First-principles data

DFT-r2SCAN predicts that hexagonal Zr$_5$CdIn$_3$ (P6$_3$/mcm, No. 193) has a mean atomic volume of 22.2 Å3/atom.

DFT-r2SCAN predicts that orthorhombic Sr$_3$Cu$_4$ (Cmcm, No. 63) has a net spin moment of 0.00 μB/atom.

DFT-r2SCAN gives sudburyite (PdSb) (P63/mmc) an a* − b* of -13.2.

r²SCAN+rVV10 gives monoclinic CuMg$_2$InSe$_4$ (Cm, No. 8) a volumetric mass density of 4.49 g/cm³, a formation energy ΔE$_{cp}$ relative to the most competing phases of 42 meV atom⁻¹ and a cohesive energy of 3.61 eV/atom.

DFT-HSE06 gives tetragonal zinc antimonate (P4$_2$/mnm, No. 136) a theoretical E$_g$^dir of 2.72 eV. Experiment gives ZnSb2O6 (P42/mnm) a band gap of 3.35 eV (powder, UV-vis diffuse reflectance).

derived from AMSET without the carriers' screening of phonons (r²SCAN's bands fitted to HSE06's, with spin-orbit coupling), and from the phonons' Boltzmann equation (r²SCAN+rVV10) predicts that Sn2SiS6 (C2/c) has a peak p-type ZT at 600 K with the lattice thermal conductivity scaled from 300 K of 0.223.

DFT-r2SCAN gives cubic CsMgNbO$_4$ (F$\bar{4}$3m, No. 216) a net spin moment of 0.00 μB/atom.

HSE06, on the structure from r²SCAN predicts that MgFeGaO4 (P4122) has a high-frequency dielectric constant of 3.98.

r²SCAN+DMFT at 600 K with a fixed double counting predicts that monoclinic MnFe$_4$Ge$_3$ (Pm, No. 6) has a T$_{vis}$ of a 10 nm metal film from DMFT of 28 %, a PM-phase bandgap E$_g$ in the DMFT calculation of optical spectra of 0.0 eV, a ∫σ$_{DMFT}$(ω)dω/∫σ$_{band}$(ω)dω for ħω below 0.5 eV of 92 %, an absorption coefficient at a wavelength of 5000 nm from dynamical mean-field theory of 21.3 per μm, a reflectivity at 5000 nm (DMFT) of 79 % and a share of incident solar energy absorbed by a flat surface in DMFT of 47.7 %.

DFT-r2SCAN predicts that an orthorhombic Fe$_3$Ni(010) slab (Cmmm, No. 65) has a work function Φ of 4.71 eV.

DFT-r2SCAN gives a (123)-oriented surface of stolzite (lead(II) tungstate) a surface formation energy of 0.35 J m-2.

DFT-HSE06 gives orthorhombic LiAlTiO$_4$ (Imma, No. 74) (temperature: 300) a c-axis κ$_l$ at room temperature obtained by solving the BTE at the HSE06 level of 4.23 W m⁻¹ K⁻¹.

Boltzmann equation in r²SCAN gives rhombohedral Ce$_6$WO$_{12}$ (R$\bar{3}$, No. 148) (temperature: 300) a mean fractional phonon linewidth ⟨Γ/ω⟩ at room temperature from r²SCAN of 3.4 % and a relative coherence contribution to the lattice thermal conductivity at room temperature (BTE, r2SCAN) of 12.29 %.

Boltzmann equation in PET-MAD, on a structure that the potential relaxed and DFT didn't gives monoclinic MgCd$_2$Te$_3$ (Cc, No. 9) (temperature: 300) a directionally averaged lattice contribution to the thermal conductivity at room temperature (MLFF + BTE) of 3.85 W m⁻¹ K⁻¹, a lattice contribution to the thermal conductivity at room temperature, maximum over all directions (Boltzmann transport, machine-learnt potential) of 4.41 W m⁻¹ K⁻¹, a κ$_L$ along the lowest-κ direction at room temperature (MLIP, BTE) of 3.30 W m⁻¹ K⁻¹, a κ$_L$ anisotropy (max/min) at room temperature from the phonon BTE with an ML potential of 1.33, an isotopically pure mean κ$_L$ at room temperature (MLIP, BTE) of 3.90 W m⁻¹ K⁻¹ and an average phonon linewidth as a percentage of frequency at room temperature from a BTE calculation with a machine learning potential (MLP) of 1.66 %.

Eliashberg theory (on r²SCAN's linear response, with PBEsol's spin-orbit correction) predicts that trigonal Sc$_2$HfN$_3$ (P$\bar{3}$m1, No. 164) has an electron–phonon coupling constant times mean square phonon energy (r2SCAN, including any spin–orbit correction) of 861 meV² and an Allen–Dynes logarithmic average frequency of 40.7 meV.

r²SCAN+rVV10 gives Ag2W2O7 (P-1) a mean atomic volume of 13.3 Å3/atom. In experiments on it, the volume is 13.88 Å³/atom (diffraction).

DFT-r2SCAN predicts that rhombohedral thallium bismuth diselenide (R$\bar{3}$m, No. 166) has a mean atomic volume of 30.2 Å3/atom.

G₀W₀@r²SCAN predicts that wolframite InTaO4 (P2/c) has a theoretical E$_g$^dir (G0W0, no excitonic effects) of 5.94 eV.

r²SCAN+rVV10 gives orthorhombic ZrSnO$_4$ (Cmmm, No. 65) an E$_{form}$ of -2.83 eV/atom.

Meep, on r²SCAN+rVV10 gives Ga2BiAs (I-42d) (gap: HSE06) a mask-induced best-focus difference between two pitches of 13.7 nm and a dense-line contrast of the mask of 92.2 %.

linear response in r²SCAN predicts that Ti2Nb2C3 (C2/m) has a dimensionless e-ph coupling constant of 0.32.

DFT-r2SCAN predicts that an orthorhombic Sc$_3$Ni$_3$Zn(131) slab (Cmcm, No. 63) (spin polarisation off) has a surface formation energy of 1.65 J m-2.

r²SCAN+D4 gives the (20-1) surface of Sb2AsSe2 (C2/m) a surface formation energy of 0.23 J m-2.

DFT-r2SCAN gives an orthorhombic Co$_2$AlB$_2$(041) slab (Cmmm, No. 65) a work function Φ of 4.90 eV.